[MACE-MPA-0 (machine-learned potential)] orthorhombic AgBaO2 (space group No. 63): V/N = 19 Å3/atom
[MS-B86bl] double perovskite Cs2NaScBr6 (space group Fm-3m): theoretical energy gap = 3.6 eV
[HSE12s+SOC] orthorhombic GePt, under biaxial strain of -1.5% in the (100) plane: V/N = 16 Å3/atom [lab value: unstrained GePt (Pnma): volume = 16.14 Å³/atom (diffraction)]
[r2SCAN+SOC] rhombohedral FeLaO3: total magnetic moment per atom = 1.0 μB per atom [lab value: FeLaO3 (orthorhombic perovskite, Pnma): saturation moment per atom = 0.0088 μB (single crystal, in a saturating field, weak ferromagnetic moment of canted antiferromagnet, bulk)]
[SCAN] rhombohedral CaS2Sc (space group No. 166): theoretical energy gap = 0.0 eV
[HSE] cubic AlNb6Sb (space group No. 200), keeping the Nb6WAl lattice: average DOS within approximately ±0.2 eV of the Fermi level = 1.038 states/eV per atom
[HSE06+D3(BJ)] hexagonal Br2GdH (space group No. 194), keeping the ErHBr2 lattice: theoretical energy gap = 4.1 eV
[r²SCAN] tetragonal Al2AsP (space group No. 115), uniaxially strained by +2.4% along [001]: V/N = 22 Å3/atom
[MS-PBEl] trigonal AsBGaSb (space group No. 156) (remark: doubtful: the cell isn't fully relaxed): V/N = 21 Å3/atom
[GGA-PBEsol] hexagonal AsGa (space group No. 194): enthalpy of formation = 0.0 eV per atom [lab value: AsGa (F-43m): formation enthalpy = -71 kJ/mol, or -0.368 eV/atom (298 K)]
[PET-MAD-S 1.6 (machine-learned potential)] orthorhombic CMoSiW (space group No. 25) (remark: without LO-TO splitting): highest phonon wavenumber at q = 0 (without LO–TO splitting) = 544 cm^-1
[PET-MAD-S 1.6 (machine-learned potential)] orthorhombic CHfSiTi (space group No. 31) (remark: doubtful: it relaxed to a cell whose proportions differ from the given one's by over 8%): V/N = 15 Å3/atom